With DFT-r2SCAN, we obtain for Mo1 Pt1 Rh1 W1 (space group No. 47) a lattice constant a of 3.840 Å, a lattice constant b of 3.844 Å, a lattice constant c of 4.027 Å, a density of 16.14 g/cm³ and a mean distance to the nearest neighbour of 2.717 Å. With DFT-r2SCAN, we obtain for ordered Sn0.4Si0.6 (space group No. 12) a lattice constant a of 21.40 Å, a lattice constant b of 4.164 Å, a lattice constant c of 5.912 Å, a density of 4.213 g/cm³, a mean distance to the nearest neighbour of 2.457 Å and a β of the conventional cell of 105.7 °. With DFT-HSE06, we obtain for spinel CdIn2O4 (-1.2% biaxial strain parallel to (111)) a lattice constant a of 9.149 Å, a density of 7.047 g/cm³, a mean distance to the nearest neighbour of 2.174 Å, a shortest distance from Cd to its first shell of neighbours of 2.185 Å, a longest distance from Cd to its first shell of neighbours of 2.197 Å and a strain normal to the (111) plane of 1.033 %. Experiment gives unstrained CdIn2O4 (spinel, Fd-3m) a = 9.165 Å and a density of 6.92 g/cm³ (powder). Calculations on Ge1 Mg1 N2 (space group No. 166) (uniaxial strain ε = -1% along [11-20]) with DFT-PBEsol yield a lattice constant a of 2.963 Å, a lattice constant c of 14.93 Å, a density of 5.521 g/cm³, a mean distance to the nearest neighbour of 2.067 Å, a shortest distance from Ge to its first shell of neighbours of 2.027 Å and a longest distance from Ge to its first shell of neighbours of 2.052 Å. Experiment gives unstrained Ge1 Mg1 N2 (Pna21) a density of 4.41 g/cm³ (X-ray density, X-ray powder diffraction). With DFT-r2SCAN, we obtain for monoclinic HfO2 (space group P21/c) (at 2 GPa) a lattice constant a of 5.091 Å, a lattice constant b of 5.179 Å, a lattice constant c of 5.263 Å, a density of 10.21 g/cm³, a mean distance to the nearest neighbour of 2.071 Å and a shortest distance from O to its first shell of neighbours of 2.040 Å. When HfO2 (P21/c) is measured, a = 5.116, b = 5.172, c = 5.295 Å (on the paper's own axes). When HfO2 (monoclinic, baddeleyite type, P21/c) at ambient pressure is measured, the density is 10.108 g/cm³ (298 K, X-ray density). Calculations on Al1 Cu1 Hf1 Ir1 (space group No. 44) with DFT-r2SCAN yield a lattice constant a of 4.424 Å, a lattice constant b of 4.426 Å, a lattice constant c of 6.243 Å, a density of 12.53 g/cm³, a mean distance to the nearest neighbour of 2.706 Å and a mean distance from Ir to its 8 nearest neighbours of 2.708 Å. With DFT-HSE06, we obtain for ordered ZnS0.6Te0.4 (space group No. 5) (uniaxial strain ε = +3% along [010]) a lattice constant a of 12.61 Å, a lattice constant b of 5.881 Å, a lattice constant c of 8.932 Å, a density of 4.806 g/cm³, a mean distance to the nearest neighbour of 2.423 Å and a shortest distance from Zn to its first shell of neighbours of 2.368 Å. With DFT-r2SCAN, we obtain for Zn6S5Se (space group Pmm2) a lattice constant a of 3.843 Å, a lattice constant b of 11.54 Å, a lattice constant c of 5.431 Å, a density of 4.356 g/cm³ and a mean distance to the nearest neighbour of 2.342 Å.